formula; space group; system; functional; remark; result; experiment
Sr3Al2Sn4; C2/m; Ga substituting for Al, 1 in 6; DFT-r2SCAN; -; "length of lattice vector a 13.15 Å; unit-cell parameter b 4.525 Å; lattice constant c 9.536 Å; ⟨dNN⟩ (dopant site, 4-fold coordination) 2.794 Å; lattice volume change on a per-atom basis 0.034 %"; -
RbTlS; R3m; Na on the Rb site, substitution level 1/12; DFT-HSE06; -; "length of lattice vector a 4.362 Å; lattice constant c 19.15 Å; ⟨dNN⟩ (dopant site, 3-fold coordination) 2.701 Å; lattice volume change on a per-atom basis -0.223 %"; -
Na3BS3; C2/c; -; DFT-HSE06; -; "length of lattice vector a 11.86 Å; unit-cell parameter b 6.671 Å; lattice constant c 8.411 Å"; a = 11.853, b = 6.664, c = 8.406 Å (on the paper's own axes)
BaPdGeSi2; I4mm; -; DFT-r2SCAN; -; "length of lattice vector a 4.452 Å; lattice constant c 10.41 Å"; -
La3Ga2Ge4; -; (001) thin film, roughly 8 angstroms thick, using the ordered phase's crystallographic axes; DFT-PBEsol; -; "length of lattice vector a 4.263 Å; unit-cell parameter b 11.43 Å; average nearest-neighbour interatomic distance 2.707 Å; thickness between the outermost atoms 6.181 Å"; -
CsMnF4; P4/n; Zn on the Mn site, substitution level 1/4; DFT-r2SCAN; -; "length of lattice vector a 7.913 Å; lattice constant c 6.358 Å; ⟨dNN⟩ (dopant site, 4-fold coordination) 2.011 Å; lattice volume change on a per-atom basis -0.710 %"; -
chalcopyrite CdSnP2; I-42d; N on the P site, substitution level 1/16; DFT-HSE06; -; "length of lattice vector a 5.888 Å; lattice constant c 11.41 Å; ⟨dNN⟩ (dopant site, 4-fold coordination) 2.241 Å; lattice volume change on a per-atom basis -3.041 %"; -
InGa3Se4Te2; Cm; S on the Te site (next to 3 Ga), 25% S substitution; DFT-HSE06; -; "length of lattice vector a 13.23 Å; unit-cell parameter b 4.004 Å; lattice constant c 11.83 Å; ⟨dNN⟩ (dopant site, 3-fold coordination) 2.364 Å; lattice volume change on a per-atom basis -3.059 %"; -
NiBiSe; -; (001) thin film, thickness ≈ 9 Å; DFT-PBEsol; -; "length of lattice vector a 6.148 Å; unit-cell parameter b 6.148 Å; average nearest-neighbour interatomic distance 2.439 Å; thickness between the outermost atoms 7.710 Å"; -
Hf4C2SbAs; P-6m2; -; DFT-r2SCAN; -; "length of lattice vector a 3.420 Å; lattice constant c 13.08 Å; mass density 11.72 g cm⁻³; average nearest-neighbour interatomic distance 2.450 Å; shortest interatomic distance 2.310 Å"; -
6H-BaRuO3; P63/mmc; P on the O site (site 2 of 2), substitution level 1/18; DFT-r2SCAN; -; "length of lattice vector a 5.782 Å; lattice constant c 14.27 Å; ⟨dNN⟩ (dopant site, 2-fold coordination) 2.065 Å; lattice volume change on a per-atom basis 4.269 %"; -
Fe26Ir; Fm-3m; -; DFT-PBEsol; doubtful; length of lattice vector a 10.36 Å; -
InGaO3 II; -; Bi on the In site, substitution level 1/6; DFT-r2SCAN; -; "length of lattice vector a 3.365 Å; lattice constant c 12.09 Å; ⟨dNN⟩ (dopant site, 6-fold coordination) 2.362 Å; lattice volume change on a per-atom basis 2.304 %"; -
Rb2TiF5; Immm; -; DFT-r2SCAN; -; "length of lattice vector a 4.110 Å; unit-cell parameter b 6.219 Å; lattice constant c 11.71 Å; mass density 3.482 g cm⁻³; average nearest-neighbour interatomic distance 2.170 Å; shortest interatomic distance 1.955 Å"; -
Sn6Sb2TeSe3; P-1; -; DFT-r2SCAN; -; "length of lattice vector a 4.309 Å; unit-cell parameter b 8.610 Å; lattice constant c 9.660 Å"; -
InSbSe3; -; Pb on the In site in a sheet, substitution level 1/4; DFT-r2SCAN; -; "length of lattice vector a 4.001 Å; unit-cell parameter b 6.929 Å; thickness between the outermost atoms 6.997 Å; ⟨dNN⟩ (dopant site, 6-fold coordination) 3.017 Å; change in the in-plane area per atom 1.416 %"; -
CsTeSe3; P21/c; -; DFT-HSE06; -; "length of lattice vector a 7.583 Å; unit-cell parameter b 6.865 Å; lattice constant c 13.99 Å; mass density 4.569 g cm⁻³; average nearest-neighbour interatomic distance 2.661 Å; angle β between the conventional lattice vectors a and c 96.78 degrees"; -
Pd6Au5Al; Immm; -; DFT-r2SCAN; -; "length of lattice vector a 4.329 Å; unit-cell parameter b 6.897 Å; lattice constant c 12.80 Å"; -
PuOsB4; Cmmm; -; DFT-PBEsol; not the ground state; "length of lattice vector a 7.326 Å; unit-cell parameter b 9.385 Å; lattice constant c 3.490 Å; mass density 13.22 g cm⁻³; average nearest-neighbour interatomic distance 1.981 Å; mean nearest-neighbour (NN) distance of osmium for a coordination number of 10 2.322 Å"; -
Cu2InMnSe4; I-42m; Mg on the In site, substitution level 1/4; DFT-PBEsol; -; "length of lattice vector a 5.648 Å; lattice constant c 11.17 Å; ⟨dNN⟩ (dopant site, 4-fold coordination) 2.576 Å; lattice volume change on a per-atom basis -0.909 %"; -
RuCuO4; P21/c; -; DFT-r2SCAN; -; "length of lattice vector a 5.328 Å; unit-cell parameter b 4.388 Å; lattice constant c 5.510 Å; mass density 6.291 g cm⁻³; average nearest-neighbour interatomic distance 1.875 Å; angle β between the conventional lattice vectors a and c 110.5 degrees"; -
Ag2HgSnS2Te2; C2; P on the S site, substitution level 1/8; DFT-r2SCAN; -; "length of lattice vector a 13.83 Å; unit-cell parameter b 6.048 Å; lattice constant c 6.074 Å; ⟨dNN⟩ (dopant site, 4-fold coordination) 2.447 Å; lattice volume change on a per-atom basis -0.307 %"; -
Ca2CdBi2; Cmc21; -; DFT-PBEsol; -; "length of lattice vector a 4.732 Å; unit-cell parameter b 17.53 Å; lattice constant c 7.236 Å; mass density 6.754 g cm⁻³; average nearest-neighbour interatomic distance 3.034 Å; shortest interatomic distance 2.903 Å"; -
MgCd5S5Se; P3m1; Sb on the Se site, substitution level 1/4; DFT-r2SCAN; -; "length of lattice vector a 4.165 Å; lattice constant c 20.53 Å; ⟨dNN⟩ (dopant site, 4-fold coordination) 2.739 Å; lattice volume change on a per-atom basis 0.755 %"; -